Calculated properties

compound	space group	case	method	computed direct gap Eg,dir [eV]	experimental value
(11-20) hexagonal LiO surface	-	7.9 Å slab	r2SCAN	2.446	bulk LiO (P63/mmc): optical gap 3.0 eV (powder, 295 K, UV/Vis diffuse reflectance)
(11-20) wurtzite CuCl surface	-	3.8 Å slab	LDA	1.552	bulk CuCl (F-43m): band gap 3.4 eV (0 K)
BiSbSeTe2	#160	nanosheet, 2-layer slab	HSE06@PBE	0.730	-
PtHfSSe3	#6	nanosheet, 2-layer slab	HSEsol	1.262	-
(110) chalcopyrite InAgS2 surface	-	6.2 Å slab	HSE06@PBE	2.517	bulk InAgS2 (chalcopyrite, I-42d): band gap 1.9 eV (direct, at unspecified low temperature, electroreflectance)
(111) cuprite Cu2O surface	-	4.9 Å slab	r2SCAN	1.028	bulk Cu2O (Pn-3m): band gap 2.2 eV (direct)
(010) AlB3N2P2 surface	#8	7.6 Å slab	HSE06@PBE	1.908	-
(11-20) AlInNSb surface	#156	3.9 Å slab	r²SCAN+SOC	1.741	-